Simulation summary

formula & symmetry & case & functional & remark & result & lab value \\
\hline
tetragonal BaRa$_{2}$PbF$_{8}$ (barium radium lead fluoride) & P4/mmm & - & TASK & - & m$_{e}$* 1.47 m_0 & - \\
Ta5NbC4 & P4/m & - & DFT (r2SCAN) & without LO-TO splitting & highest phonon wavenumber at q = 0 (without LO–TO splitting) 562 cm-1 & - \\
tetragonal AgCu$_{2}$Zn$_{4}$ intermetallic & I4/mmm & - & hybrid DFT (HSE06) & - & computed bandgap 0.0 eV & - \\
monoclinic SrTa$_{2}$S$_{4}$O$_{2}$ & C2 & - & DFT (r2SCAN) & - & computed bandgap 2.1 eV & - \\
monoclinic BiIn$_{2}$SbTe$_{6}$ & Pm & +1.5% biaxial strain in the (001) plane & HSE06+D3(BJ) & - & computed bandgap 0.5 eV & - \\
tetragonal Zr$_{2}$VC$_{3}$ (zirconium vanadium carbide) & I4/mmm & - & HISS & - & mean density of states in a window of roughly ±0.2 eV centred on E$_{F}$ 0.262 states/eV per atom & - \\
tetragonal LiK$_{2}$AgO$_{2}$ (lithium potassium silver oxide) & I4/mmm & - & DFT (LDA) & - & computed lowest direct band-gap energy E$_{dir}$ 1.840 eV & - \\
rhombohedral Li$_{4}$BaP$_{2}$ (lithium barium phosphide) & R$\bar{3}$m & - & PET-OMAD-S (machine-learned potential) & without LO-TO splitting & highest phonon wavenumber at q = 0 (without LO–TO splitting) 427 cm-1 & - \\
SrCuP & F-43m & - & MACE-MPA-0+D3(BJ) (machine-learned potential) & - & formation enthalpy -0.3 eV per atom & - \\
rhombohedral CdGaSbS & R3m & - & MS-PBEl & - & volume per atom 28 Å³/atom & - \\
Na2NbO3F & I4mm & - & DFT (PBEsol) & - & volume per atom 13 Å³/atom & - \\
trigonal Sc$_{2}$Ru$_{3}$Sn intermetallic & P$\bar{3}$m1 & - & DFT (PBEsol) & - & mean density of states in a window of roughly ±0.2 eV centred on E$_{F}$ 0.760 states/eV per atom; polycrystalline shear modulus in the Voigt-Reuss-Hill approximation 78.96 GPa; Hill Young's modulus E$_{H}$ 206.3 GPa; C$_{11}$ 276.7 GPa; C$_{12}$ 126.6 GPa; C$_{13}$ 122.5 GPa & - \\
orthorhombic PtF$_{4}$ (platinum fluoride) & Fdd2 & - & DFT (PBEsol) & doubtful & lattice parameter c 5.893 Å & a = 9.284, b = 9.59, c = 5.712 Å (293 K, diffraction, on the paper's own axes) \\
orthorhombic Cs$_{2}$Li$_{4}$PSb & Pmm2 & - & MACE-MPA-0 (machine-learned potential) & - & volume per atom 29 Å³/atom & - \\
BiSF & P63mc & - & DFT (r2SCAN) & - & volume per atom 22 Å³/atom & - \\
Al6Si5 & R-3c & - & DFT (PBEsol) & without LO-TO splitting & highest phonon wavenumber at q = 0 (without LO–TO splitting) 433 cm-1 & - \\